Task: estimate the r²SCAN+rVV10 shifted to the HSE06 gap result for AgInAl4Se8 (C2).
Answer: RI (long-wavelength limit) 2.44, high-frequency dielectric constant 5.97, n at 589 nm 2.61, double refraction at long wavelengths 0.027, birefringence (λ = 589 nm) 0.038 and E$_{onset}$ (direct absorption, α = 1/μm) 2.39 eV

Q: What does r²SCAN+rVV10 give for B1 thorium monoantimonide?
A: The reflectance at 450 nm is 39 %, the reflectance at 550 nm is 30 %, the reflectance at 633 nm is 25 % and the reflectance at 650 nm is 24 %.

Task: estimate the r²SCAN+rVV10 result for Ba$_{6}$GaBr$_{5}$ (C2/m, no. 12).
Answer: bare Drude plasma energy 2.66 eV, minimum unscreened ħω_p over polarizations 2.57 eV, lowest plasmon energy 10.58 eV, localised surface plasmon Q factor (−ε$_{1}$/ε$_{2}$) for 633 nm light 0.07, solar absorptance at zero transmittance 63 % and visible transmittance T$_{vis}$ at a film thickness of 10 nm 69 %

Q: What does r2SCAN give for Ba$_{3}$Ga$_{2}$ (C2/c, no. 15)?
A: The shear modulus is 8.0 GPa, the modulus of elasticity is 21.4 GPa, the transverse contraction ratio is 0.34, the volumetric mass density is 4.96 g cm⁻³, the hydrostatic bulk modulus is 21.7 GPa and the Ranganathan–Ostoja-Starzewski anisotropy index is 6.2.

Task: estimate the r²SCAN with spin–orbit coupling result for CsTlInCl$_{3}$ (C2/m, no. 12).
Answer: SOC-induced valence-band spin splitting 0.00 meV, VB spin-splitting coefficient α 0.00 eV Å, spin-splitting energy ΔE (CB) 0.00 meV and CB spin-splitting coefficient α 0.00 eV Å

Task: estimate the r²SCAN+rVV10 result for La$_{5}$P$_{4}$Se (Immm, no. 71).
Answer: C44 33.7 GPa, C55 76.3 GPa and C66 33.9 GPa

Q: What does r2SCAN give for Na$_{5}$Li$_{3}$Ti$_{2}$S$_{8}$ (C2/c, no. 15)?
A: The E$_{hull}$ is 0.0 meV/atom, the cohesive energy is 3.90 eV per atom and the volumetric mass density is 2.17 g cm⁻³.

Q: What does HSE06 give for SrCu2S2 (I4/mmm)?
A: The calculated lowest direct bandgap is 2.19 eV and the calculated band gap in the presence of spin-orbit coupling is 2.12 eV.

Q: What does r2SCAN give for MgPt$_{3}$In$_{2}$ (P2/m, no. 10)?
A: The bare Drude plasma energy is 6.31 eV, the minimum unscreened ħω_p over polarizations is 4.96 eV, the lowest plasmon energy is 14.47 eV, the localised surface plasmon Q factor (−ε$_{1}$/ε$_{2}$) for 633 nm light is 0.73, the solar absorptance at zero transmittance is 33 % and the visible transmittance T$_{vis}$ at a film thickness of 10 nm is 37 %.

Task: estimate the HSE06 result for Si (C2/m).
Answer: calculated bandgap energy 0.81 eV
Experimentally, Si (diamond cubic, Fd-3m) has a band gap of 1.1 eV.

Task: estimate the r²SCAN+U result for Ba2CoPaO6 (Fm-3m).
Answer: electron density-of-states effective mass 19 m0, effective density of states in the conduction band at 300 K 2.1e+21 cm^-3, splitting between the lowest and second-lowest conduction bands 0.00 eV, hole mass 4.8 m0, m*$_{DOS}$,h 15 m0 and effective DOS N$_{v}$ (T = 300 K) 1.4e+21 cm^-3

Task: estimate the r2SCAN result for Li$_{2}$AgNp$_{3}$S$_{8}$ (R3m, no. 160).
Answer: volume per atom 24.1 Å³/atom

Q: What does r2SCAN give for VSi2 (I4/mmm)?
A: The ρλ along the worst axis is 13.4 ×10⁻¹⁶ Ω m².

Task: estimate the r2SCAN result for BaAg$_{2}$Al$_{5}$ (Immm, no. 71).
Answer: Ba 5d partial density of states at the Fermi level per eV per Ba atom 0.35, Ag 4d partial density of states at the Fermi level per eV per Ag atom 0.061 and Al 3p partial density of states at the Fermi level per eV per Al atom 0.28

Task: estimate the r²SCAN+U result for Li$_{3}$Cu$_{4}$CrO$_{8}$ (C2/m, no. 12).
Answer: zz component of the Cr electric-field-gradient tensor in its principal axis system -4.84 ×10²¹ V/m², EFG asymmetry parameter η at the Cr site 0.60, abs(C$_{Q}$) for Cr 17.5 MHz and position of the highest-frequency peak in the chromium NQR spectrum 9.28 MHz

Q: What does r2SCAN give for Hf6MnP2 (P-62m)?
A: The volume per atom is 18.2 Å³/atom.